Within GGA-PBEsol, scheelite-type zirconium silicate (+1.6% biaxial strain in the (001) plane) is found to have an atomic volume of 10 Å3/atom. In experiments on unstrained ZrSiO4 (I41/a), the volume is 9.81 Å³/atom (diffraction).

Zr4CdGa (space group I422) (-2% uniaxial strain along [110]) was studied in HSEsol+SOC, where its atomic volume equals 21 Å3/atom.

Mg2HfGeSe6 (space group R3) was studied in HSE, where its atomic volume equals 23 Å3/atom.

Within GFN1-xTB (tight binding), Ga4Al2P3As3 (space group P-4m2) (+1.5% uniaxial strain along [100]) is found to have an atomic volume of 23 Å3/atom.

ordered Cd0.5Zn0.5O (space group R3m) was studied in PET-OMat-S (machine-learned potential), where its atomic volume equals 15 Å3/atom.

Within LDA, ZnGeSb (space group P-3m1) is found to have an atomic volume of 25 Å3/atom.

Within r2SCAN-L, Rb2MgZn2Se4 (space group C2/m) is found to have an atomic volume of 26 Å3/atom.

Within HSE, CsRb2ReO4 (space group I-4) (+0.8% biaxial strain in the (001) plane) is found to have an atomic volume of 23 Å3/atom.

La3PAs2 (space group Immm) was studied in MS1, where its atomic volume equals 29 Å3/atom.

YRu2GaSi (space group I4mm) was studied in MACE-MPA-0 (machine-learned potential), where its atomic volume equals 18 Å3/atom.

Within GGA-PBEsol, Al2Se5 (space group I4/m) (-2% uniaxial strain along [100]) is found to have an atomic volume of 23 Å3/atom.

Within MACE-MPA-0+D3(BJ) (machine-learned potential), LuTaO4 (lutetium tantalate) (space group I41/a) is found to have an atomic volume of 12 Å3/atom. When LuTaO4 (P2/c) is measured, the volume is 11.92 Å³/atom (diffraction).